{"compound": "GaFeCu2Te4", "space_group": "P-4m2", "method": "r2SCAN+rVV10", "formation energy [eV per atom]": -0.16}
{"compound": "ZnLiI5", "space_group": "C2", "method": "r²SCAN", "formation energy [eV per atom]": -0.64}
{"compound": "CaLaTc4Si4", "space_group": "Cmmm", "method": "r²SCAN", "formation energy [eV per atom]": -0.55}
{"compound": "Be3ThLa2Si3", "space_group": "P63/mcm", "method": "PBEsol", "formation energy [eV per atom]": -0.60}
{"compound": "TaSb", "space_group": "P-6m2", "method": "PBEsol", "formation energy [eV per atom]": 0.00}
{"compound": "CsGeI2Br", "space_group": "Pc", "method": "r2SCAN+rVV10", "formation energy [eV per atom]": -1.03}
{"compound": "TiCuAl", "space_group": "Imma", "method": "r²SCAN", "formation energy [eV per atom]": -0.39}
{"compound": "Th3Pa2SiBi3", "space_group": "P63/mcm", "method": "r2SCAN+rVV10", "formation energy [eV per atom]": -0.60}
{"compound": "Zr4Ca3BaO12", "space_group": "R-3", "method": "r²SCAN", "formation energy [eV per atom]": -3.57}
{"compound": "AuNaSb", "space_group": "P63/mmc", "method": "r²SCAN", "formation energy [eV per atom]": -0.35}
{"compound": "CuLiO", "space_group": "I4/mmm", "expt.": "formation enthalpy -391.9 kJ/mol (powder, 298 K, oxide melt drop solution calorimetry)", "method": "r²SCAN", "formation energy [eV per atom]": -1.30}
{"compound": "HfSrAs2", "space_group": "R-3m", "method": "HSE06", "formation energy [eV per atom]": -1.26}
{"compound": "GeB2O5", "space_group": "Pna21", "method": "r²SCAN", "formation energy [eV per atom]": -2.23}
{"compound": "PdGe", "space_group": "Pm-3m", "method": "r²SCAN", "formation energy [eV per atom]": -0.15}
{"compound": "LiBTe2", "space_group": "I-42d", "method": "r2SCAN+rVV10", "formation energy [eV per atom]": -0.27}
{"compound": "Rb2TiO3", "space_group": "Cmce", "method": "r2SCAN+rVV10", "formation energy [eV per atom]": -2.65}